Simulation summary

r2SCAN+rVV10 gives ScNbSe4 (space group P4122) a volume of 24.4 Å³ per atom. r2SCAN gives Ca₂B₆O₁₁ (space group P4bm, #100) a volume of 8.7 Å³ per atom. r2SCAN gives SrHf₂CoP₄ (space group C2/m, #12) a volume of 19.6 Å³ per atom. r2SCAN gives La₃Ag₃Al₂ (space group P4/mmm, #123) a volume of 24.9 Å³ per atom. r2SCAN+rVV10 gives Ga2Te (space group I41/amd) a volume of 27.8 Å³ per atom. r2SCAN gives Zn3MoO5 (space group P1) a volume of 11.5 Å³ per atom. r2SCANh predicts that alpha-LiMgP has a volume of 17.8 Å³ per atom. r2SCAN+rVV10 predicts that Cr2TeO6 (space group P-31m) has a volume of 9.9 Å³ per atom. Measurements on Cr2TeO6 (P42/mnm) find a volume of 10.35 Å³/atom (diffraction). r2SCAN gives Lu₃Sc₃V₆Ge₅Si (space group Imm2, #44) a volume of 18.4 Å³ per atom. vdW-DF-cx predicts that γ-GaSe (space group R3m) has a volume of 24.5 Å³ per atom. In experiments on GaSe (P63/mmc), the volume is 24.13 Å³/atom (diffraction). r2SCAN gives Y₂MgCo₅Ni₄ (space group Cm, #8) a volume of 13.9 Å³ per atom. r2SCAN predicts that YScMnNiIr (space group Pmn2₁, #31) has a volume of 18.2 Å³ per atom. r2SCAN+rVV10 gives SiTe₃ (space group Cc, #9) a volume of 34.4 Å³ per atom. PBEsol predicts that NbCo3P2 (space group Pmmn) has a volume of 11.5 Å³ per atom. r2SCAN gives Ru₃Si (space group P4/mmm, #123) a volume of 13.0 Å³ per atom. r2SCAN+rVV10 predicts that AlWO₅ (space group P4̄2₁m, #113) has a volume of 11.2 Å³ per atom.